First-principles data

With DFT-PBEsol, we obtain for PdNiGeSi (space group Pmm2) a mean atomic volume of 13 Å3/atom.

With DFT-PBE, we obtain for B3N2As (space group Imm2) a mean atomic volume of 8 Å3/atom.

Calculations on CaHgF2I2 (space group R-3m) with DFT-PBEsol yield a mean atomic volume of 25 Å3/atom.

Calculations on Lu2GeSiO7 (space group Cm) with DFT-r2SCAN yield a mean atomic volume of 13 Å3/atom.

Calculations on ordered In0.75Ga0.25Se (space group P1) with PBE+D3(BJ) yield a mean atomic volume of 25 Å3/atom.

Calculations on ScGaAl2O6 (space group R3) with SevenNet-0 (machine-learned potential) yield a mean atomic volume of 10 Å3/atom.

With MACE-MPA-0 (machine-learned potential), we obtain for theta-TaN a mean atomic volume of 11 Å3/atom. Experimentally, it has a volume of 10.78 Å³/atom (diffraction).

With DFT-r2SCAN, we obtain for ordered LiSe0.75S0.25 (space group P3m1) a mean atomic volume of 19 Å3/atom.